Simulation summary

At the DFT-r2SCAN level, Pt2Ag5Au5 in Pmmm (+2% uniaxial strain along [010]) shows an electronic density of states near the Fermi level (within about 0.4 eV) of 0.339 states/eV per atom, an E_strained − E_unstrained of 1.413 meV/atom and a stress along the uniaxial loading direction (positive for tension) of 1.515 GPa. At the MACE-MPA-0 (machine-learned potential) level, trigonal Sn₄Ge₂STe₅ in P3m1, No. 156 (remark: without LO-TO splitting) shows a highest Γ-point phonon frequency of 191 cm-1. At the DFT-HSE06 level, SbInSeTe2 in R3m shows a calculated band-gap energy of 0.5 eV. Measurements on MnRh (tetragonal CuAu (L1_0) type, P4/mmm) find an ordered moment of 2.3 μB (for Mn, 77 K, neutron diffraction). According to DFT-HSE06, cubic MnRh in Pm-3m, No. 221 (magnetic ordering: UUD) has an electronic density of states near the Fermi level (within about 0.4 eV) of 0.459 states/eV per atom, a spin polarization near the Fermi level of -2.54 % and a highest spin moment of any atom of 4.115 Bohr magnetons. Experimentally, CdSiO3 (P21/c) has a band gap of 5.1 eV (powder, 10 K, synchrotron UV-VUV luminescence excitation edge). At the DFT-HSE06 level, CdSiO3 in R-3 shows a calculated band-gap energy of 4.2 eV. According to DFT-r2SCAN, tetragonal TaMoRh₂ in P4/mmm, No. 123 (under an applied pressure of 5 GPa) has an electronic density of states near the Fermi level (within about 0.4 eV) of 0.663 states/eV per atom. At the DFT-r2SCAN level, orthorhombic ThOF₂ in Pmmn, No. 59 shows a mh* (harmonic average over directions) of 1.036 m_e. At the PET-OMat-S (machine-learned potential) level, hexagonal Hf₄C₂AsS in P-6m2, No. 187 (remark: without LO-TO splitting) shows a highest Γ-point phonon frequency of 558 cm-1. At the vdW-DF2 level, rhombohedral Ca₂NCl in R-3m, No. 166 shows a lowest zone-centre optic mode frequency (negative when imaginary) of 122.0 cm-1. At the DFT (LDA) level, NiPt2PdSi4 in Pm shows a calculated band-gap energy of 0.0 eV. At the PET-OMAD-S (machine-learned potential) level, orthorhombic Ag₂PbSSe₂ in Cmc2₁, No. 36 shows an average volume per atom of 27 Å^3/atom. At the DFT-PBEsol level, rhombohedral CsICl₆ in R-3, No. 148 (ε_biax = -4.5% in the (0001) plane) shows a CBM effective mass of 1.15 m_e. At the evGW@r²SCAN level, monoclinic Ba₃In₂As₂P₂ in Cm, No. 8 (ε_biax = -1.5% in the (001) plane) shows a calculated smallest direct gap of 1.065 eV. According to WC, cubic LuGaO₃ in Pm-3m, No. 221 has a CBM effective mass of 0.48 m_e. According to PET-OMat-S (machine-learned potential), trigonal Ti₂WSi₃C₆ in P3m1, No. 156 has an elastic modulus C44 of 40.16 GPa, a Poisson's ratio (Voigt–Reuss–Hill average) of 0.334, a vL (polycrystal) of 7.419 km/s, an aggregate shear-wave velocity VS of 3.707 km/s and a Debye temperature (elastic) of 543.3 K. At the DFT-r2SCAN level, rhombohedral ordered Hg₀.₈Cd₀.₂S₀.₆Se₀.₄ in R3m, No. 160 shows an average volume per atom of 22 Å^3/atom.